| formula | space group | system | functional | remark | result | lab value |
|---|---|---|---|---|---|---|
| SrSiP | R3 | - | r2SCAN | doubtful: the average over energy may be far from the value at the Fermi level itself, and can even change the other way | electronic density of states near the Fermi level (within about 0.4 eV) 0.366 states/eV per atom | - |
| Mo₂Ni₆Ge₃ | Pmmn | - | PBE | - | largest single-site spin moment (m_max) 0.000 μ_B | - |
| gamma-lithium orthovanadate | - | +1.5% [001] uniaxial strain | r2SCAN | - | atomic volume 11 Å^3/atom | unstrained Li3VO4 (Pmn21): volume = 10.65 Å³/atom (diffraction) |
| Mg₂HfSiO₆ | R3 | -1.2% [0001] uniaxial strain | PET-OMat-S (machine-learned potential) | - | E_strained − E_unstrained 0.900 meV atom⁻¹; uniaxial stress (+ tensile, − compressive) -2.327 GPa | - |
| Pd₂GeSi | Pmc2₁ | +3% (001) biaxial strain | PET-OMAD-S (machine-learned potential) | - | E_strained − E_unstrained 14.29 meV atom⁻¹; mean in-plane normal stress in the tension-positive convention 4.852 GPa | - |
| Pb₆Se₅Te | P6̄m2 | - | revPBE | doubtful: it includes the strain energy of another functional's geometry | formation energy per atom -0.5 eV/atom | - |
| cubic perovskite GeTiO₃ | - | - | vdW-DF-cx | - | lowest q = 0 optical phonon frequency ν_opt (minus sign if imaginary) -220.2 cm^-1 | - |
| GaS | - | sheet, on the lattice of GaSe | r2SCAN+D3(BJ) | - | conduction band minimum below the vacuum level 4.3 eV | - |
| CsAgO | I4/mmm | external pressure of 6 GPa | MACE-MPA-0 (machine-learned potential) | - | atomic volume 24 Å^3/atom | CsAgO (I4/mmm) at ambient pressure: volume = 26.96 Å³/atom (diffraction) |
| Cu3Au-type MnZn₃ | - | - | PBE+SOC | not the ground state | electronic density of states near the Fermi level (within about 0.2 eV) 0.541 states/eV per atom; mean Fermi speed 4.391 10⁵ m/s; largest single-site spin moment (m_max) 2.879 μ_B | MnZn3 (α): ordered moment = 2.5 μB (for Mn, neutron diffraction) |
| Mn2S2Se | - | sheet | PBE | - | average nearest-neighbor distance ⟨d_NN⟩ 2.324 Å; thickness excluding van der Waals radii 6.269 Å; unit-cell parameter a 3.777 Å; avg. NN distance at the Mn site (4 neighbors) 2.326 Å | - |
| low cristobalite (silica) | - | -1% [001] uniaxial strain | PBE | - | E_strained − E_unstrained 0.422 meV atom⁻¹; uniaxial stress (+ tensile, − compressive) -0.452 GPa | - |
| SmLa | R3̄m | +0.75% [11̄00] uniaxial strain | PBE | - | magnetization M 3.3 μB per atom | - |
| Ta₂WMo₂C₅ | P3m1 | +2% (0001) biaxial strain | PBEsol | - | unit-cell parameter a 3.000 Å; lattice constant c 14.08 Å; ρ 12.07 g/cc; average nearest-neighbor distance ⟨d_NN⟩ 2.212 Å; shortest C–neighbor distance in the first coordination shell 2.186 Å; longest C–neighbour distance in the first coordination sphere 2.292 Å | - |
| LiPt | P2₁3 | - | PBE | doubtful: it includes the strain energy of another functional's geometry | formation energy per atom -0.4 eV/atom | - |
| MnFe | P4/mmm | +1.6% [001] uniaxial strain | WC | doubtful | electronic density of states near the Fermi level (within about 0.2 eV) 1.460 states/eV per atom; mean Fermi speed 3.296 10⁵ m/s | - |